Computed values

According to SCAN, GeC3O8 (C2) has an electron effective mass m* of 0.88 m₀. According to DFT (r2SCAN), InCrO3 (Pnma) has a magnetization M of 0.00 μ_B/atom. According to DFT (r2SCAN), InGaAl2Sb4 (P-4m2) has a bulk modulus K of 52 GPa. At the DFT (LDA) level, Cd3Bi2S2Cl8 (C2/m) shows a modulus of rigidity (Hill average) of 13.24 GPa, an isotropic Young's modulus in the Voigt–Reuss–Hill (VRH) scheme of 36.38 GPa, a Poisson's ratio (Voigt–Reuss–Hill average) of 0.373, a polycrystalline longitudinal sound velocity of 3.584 km s⁻¹ and a shear sound speed (polycrystalline) of 1.610 km s⁻¹. At the PBE0@PBE level, MgGeN2 (P3m1) shows a calculated Eg of 2.15 eV. When MgGeN2 (Pna21) is measured, the band gap is 4.28 eV (film, optical transmittance). At the PBE0@PBE level, SnGe4SSe4 (C2/m) (remark: doubtful: the step to a band edge, which was taken from another method's bands, may not hold here) shows a calculated Eg of 0.00 eV. At the DFT (LDA) level, BeAl (R-3m) shows an electronic DOS in a window of about ±0.2 eV centered on the Fermi energy of 0.280 states/eV per atom, a mean Fermi velocity ⟨vF⟩ of 12.73 10⁵ m/s and a ΔE relative to P-6m2 of -83.55 meV per atom. According to DFT (LDA), TiVCo2Si2 (P21/m) (+1% biaxial strain in the (001) plane) has a strain energy Es of 2.656 meV per atom and an average in-plane stress (tensile positive) of 3.657 GPa. According to DFT-PBEsol, MnZn3SeTe3 (Amm2) (at a pressure of 2 GPa) has a distance from tellurium to the furthest atom in its first coordination sphere of 2.655 Å and a volumetric change of -3.470 %. According to DFT-PBE, a sheet of HfS2 has an average in-plane Young's modulus Y2D of 78.25 N/m. According to DFT-PBE, In3GaP4 (Cm) (ε_biax = +1% in the (100) plane) has a lattice constant a of 15.29 Å, a b lattice parameter of 4.164 Å, a c-axis length of 7.221 Å, a ρ of 4.402 g/cm3, a mean nearest-neighbor separation of 2.496 Å and a min. In–1NN distance of 2.547 Å. According to PBE+U, Gd2PbGe2 (P4/mbm) has a calculated k-mesh bandgap (can be wider than the actual bandgap, values under 0.1 eV given as 0) of 0.00 eV. According to DFT-PBEsol, RhCo (R-3m) (at 8 GPa) has a lattice constant a of 2.587 Å, a c-axis length of 12.36 Å, a ρ of 11.26 g/cm3, a mean nearest-neighbor separation of 2.544 Å, a min. Rh–1NN distance of 2.544 Å and a distance from rhodium to the furthest atom in its first coordination sphere of 2.587 Å. At the DFT-PBEsol level, PtPd2NiSi4 (Pm) (+0.75% biaxial strain in the (001) plane) shows a mean atomic volume of 14.1 A^3/atom. At the DFT-PBE level, Mg2Ti3FeC (Fd-3m) shows a maximum atom-resolved spin moment of 2.150 μB. According to DFT (r2SCAN), NaLaHf2O6 (P4/mmm) has an electron effective mass m* of 0.84 m₀. According to PBE+D3(BJ), VAsCl (Amm2) (ε_biax = -1.5% in the (100) plane) has a lattice constant a of 13.35 Å, a b lattice parameter of 3.072 Å, a c-axis length of 5.058 Å, a ρ of 5.168 g/cm3, a mean nearest-neighbor separation of 2.462 Å and a min. As–1NN distance of 2.566 Å. According to WC, TaNbC2 (R-3m) (at a pressure of 1.5 GPa) has an electronic DOS in a window of about ±0.2 eV centered on the Fermi energy of 0.335 states/eV per atom and a mean Fermi velocity ⟨vF⟩ of 7.683 10⁵ m/s. At the DFT-PBEsol level, ScMg2Se3F (P-6m2) (ε_biax = +3% in the (0001) plane) shows a strain energy Es of 16.76 meV per atom and an average in-plane stress (tensile positive) of 4.804 GPa. At the hybrid DFT (HSE06) level, hexagonal La2O3 ((11-20)-plane biaxial strain: -4.5%, cell clamped out of plane) shows a calculated minimum direct band gap of 5.412 eV. Experimentally, La2O3 (C-form, Ia-3) has an optical gap of 5.6 eV (film, onset of strong absorption, UV absorption edge). At the DFT-PBE level, ZnCdSSe (Pm) (uniaxially strained by -1% along [010]) shows an electron effective mass m* of 0.10 m₀. At the DFT-PBEsol level, InSe (I4/mcm) (remark: without LO-TO splitting) shows a highest phonon wavenumber at q = 0 (without LO–TO splitting) of 229 1/cm. When InSe (gamma (layered), R3m) is measured, the highest zone-centre phonon is 227 cm⁻¹ (Raman). At the DFT-PBE level, Fe2Mo (P63/mmc) (remark: doubtful) shows a lattice constant a of 4.663 Å, a c-axis length of 7.784 Å, a ρ of 9.408 g/cm3 and a mean nearest-neighbor separation of 2.443 Å. In experiments on it, a = 4.745, c = 7.734 Å (powder). At the rev-vdW-DF2 level, Bi2SbTe3 (P-3m1) shows a mean atomic volume of 33.9 A^3/atom.